First-principles data

DFT (r2SCAN) predicts that AgInS2 (Pna21) has an electronic part of the relative permittivity at the r²SCAN level of 6.44.
the learned potential PET-MAD, at its own relaxed structure and not DFT's gives Mo<sub>3</sub>Rh<sub>3</sub>Si<sub>2</sub>P (P-62m) a volume V after geometry optimisation with a machine-learned force field of 13.83 Å³ per atom, a formation energy ΔE<sub>f</sub> with structures relaxed and evaluated by a machine-learned interatomic potential of -0.560 eV per atom and a MLIP energy above competing phases (MLIP-relaxed structures) of 70 meV per atom.
the Hubbard-I limit (on PBEsol, with multiplets scaled to measurement) gives Li<sub>3</sub>EuBi<sub>2</sub> (P-3m1) a f-ion valence in the Hubbard-I approximation of 2.
r²SCAN+U gives V<sub>2</sub>MoO<sub>6</sub> (C2/m) a density of 5.22 g/cc, an E<sub>hull</sub> (compound itself excluded from the hull) of 7 meV per atom and a density of states at the Fermi level of 0.16 per eV per atom.
DFT (r2SCAN) gives Ti<sub>8</sub>Ni<sub>9</sub>Si<sub>2</sub> (P-6m2) a density of 6.59 g/cc, an E<sub>hull</sub> (compound itself excluded from the hull) of 27 meV per atom, an E<sub>coh</sub> of 5.20 eV per atom and a density of states at the Fermi level of 0.85 per eV per atom.
DFT (r2SCAN) gives K3Sc2Bi3 (Pmmn) a V/N of 38.1 Å³ per atom.
HSEsol gives FrCs<sub>2</sub>Cd<sub>3</sub>As<sub>3</sub> (P-62m) a net magnetization of 0.00 μ_B/atom.
r²SCAN+rVV10 predicts that CsThPaSe<sub>5</sub> (Amm2) has an E<sub>form</sub> of -1.66 eV per atom.
DFT (PBE) predicts that Dy<sub>2</sub>Pt<sub>2</sub>In (P4/mbm) (remark: 4f levels left out) has a calculated electronic band gap of 0.00 eV.
DFT (PBE) gives Pb<sub>5</sub>O<sub>2</sub>F<sub>6</sub> (Cm) an E<sub>form</sub> of -1.93 eV per atom.
r²SCAN+rVV10 gives AuScF<sub>6</sub> (P-1) an E<sub>form</sub> of -2.66 eV per atom.
DFT (r2SCAN) gives LiSrH<sub>3</sub> (P6<sub>3</sub>/mmc) a density of 2.96 g/cc, an E<sub>hull</sub> (compound itself excluded from the hull) of 7 meV per atom and an E<sub>coh</sub> of 2.68 eV per atom. When LiSrH3 (perovskite, Pm-3m) is measured, the density is 2.877 g/cm³ (X-ray powder diffraction).
DFT (r2SCAN) gives GdSnGe (Cmcm) a density of 7.90 g/cc, an E<sub>hull</sub> (compound itself excluded from the hull) of -4 meV per atom, an E<sub>coh</sub> of 4.37 eV per atom and a density of states at the Fermi level of 0.42 per eV per atom.
r²SCAN+U+rVV10 gives LiTiCl<sub>3</sub> (F222) a V/N of 20.4 Å³ per atom.
DFT (r2SCAN) predicts that CaNi<sub>2</sub>PtO<sub>6</sub> (C2) has a calculated electronic band gap of 0.62 eV.
r²SCAN+rVV10 gives Cs<sub>2</sub>BiCl<sub>6</sub> (I4/mmm) a density of 4.06 g/cc, an E<sub>hull</sub> (compound itself excluded from the hull) of 9 meV per atom, an E<sub>coh</sub> of 3.02 eV per atom and a density of states at the Fermi level of 0.22 per eV per atom.
DFT (PBE) predicts that PtSi<sub>2</sub>B<sub>2</sub>P<sub>4</sub> (P1) has a density of 4.98 g/cc and an E<sub>coh</sub> of 4.94 eV per atom.
r²SCAN+U predicts that NiPtF6 (R-3) has a net magnetization of 0.25 μ_B/atom. Experiment gives it a saturation moment per atom of 0.136 μB (LiSbF6 type, 4.2 K, magnetization vs 1/H).
r²SCAN+rVV10 predicts that Mn<sub>2</sub>CrTi<sub>2</sub>N<sub>5</sub> (R3m) has an E<sub>form</sub> of -1.21 eV per atom.
r²SCAN+U predicts that Cs<sub>3</sub>FeCl<sub>5</sub> (Cmcm) has a net magnetization of 0.00 μ_B/atom.
DFT (r2SCAN) predicts that K<sub>2</sub>OsO<sub>4</sub> (P-62m) has a net magnetization of 0.00 μ_B/atom.
optB86b-vdW gives HSi<sub>2</sub>O<sub>3</sub>Cl (Cm) an area-normalized exfoliation energy of 13.2 meV Å⁻².
DFT (r2SCAN) gives Sr<sub>2</sub>LuNbO<sub>6</sub> double perovskite a V/N of 13.8 Å³ per atom.
DFT (r2SCAN) predicts that MgMnPb (P4/nmm) has a density of 7.20 g/cc, an E<sub>hull</sub> (compound itself excluded from the hull) of 47 meV per atom, an E<sub>coh</sub> of 2.63 eV per atom and a density of states at the Fermi level of 0.39 per eV per atom.